{"compound": "Hf7O8N4", "space_group": "P1", "method": "r²SCAN+rVV10", "volume [Å³/atom]": 11.8}
{"compound": "RbSm(CO3)2", "space_group": "C2/c", "method": "r²SCAN+rVV10", "energy of formation [eV/atom]": -2.35}
{"compound": "Tl2Li5", "space_group": "R-3m", "method": "r²SCAN", "theoretical band gap [eV]": 0.00}
{"compound": "Cu2PbO2", "space_group": "C2/c", "method": "HSE", "theoretical least direct gap [eV]": 1.67, "measured": "band gap 1.7 eV (powder, optical measurement)"}
{"compound": "MnSbO4", "space_group": "P-1", "method": "r²SCAN+rVV10", "density [g/cm³]": 6.14, "energy above competing phases [meV/atom]": 19, "cohesive energy [eV/atom]": 4.77}
{"compound": "ScZrAsTe", "space_group": "R3m", "method": "r²SCAN", "density [g/cm³]": 6.26, "cohesive energy [eV/atom]": 5.09, "states at Fermi level [per eV per atom]": 0.06}
{"compound": "LuNi2IrB2", "space_group": "Cmmm", "method": "r²SCAN", "net moment [μB/atom]": 0.00}
{"compound": "PdNa3Sb", "space_group": "P213", "method": "r²SCAN", "energy of formation [eV/atom]": -0.37}
{"compound": "TcNiAc2O6", "space_group": "P21", "method": "r²SCAN+U", "energy of formation [eV/atom]": -2.73}
{"compound": "VPO4", "space_group": "I-4", "method": "r²SCAN+U", "largest atomic moment [μB]": 1.49, "magnetisation [T]": 0.23, "lead of parallel spins over the best other order [meV per magnetic atom]": 2.6, "measured": "VPO4 (Cmcm): ordered moment 0.8 μB (for V, 2 K, neutron powder diffraction)"}
{"compound": "KYS2O8", "space_group": "R-3", "method": "HSE", "theoretical band gap [eV]": 7.64}
{"compound": "CuMn2Sn2O6(OH)4", "space_group": "P21/c", "method": "PBE0", "energy of formation [eV/atom]": -1.40}
{"compound": "layered perovskite RuSr2O4", "space_group": "I4/mmm", "method": "GGA-PBE", "net moment [μB/atom]": 0.08}
{"compound": "NaTlIn2Se4", "space_group": "P-6m2", "method": "HSE", "theoretical least direct gap [eV]": 1.75}
{"compound": "MnS2", "space_group": "R-3m", "method": "r²SCAN", "remark": "the magnetic order is undecided", "largest atomic moment [μB]": 3.02, "magnetisation [T]": 0.55, "lead of parallel spins over the best other order [meV per magnetic atom]": 0.0, "measured": "MnS2 (pyrite, Pa-3): ordered moment 5 μB (for Mn)"}
{"compound": "Li2NdCd", "space_group": "Fm-3m", "method": "r²SCAN", "volume [Å³/atom]": 21.9}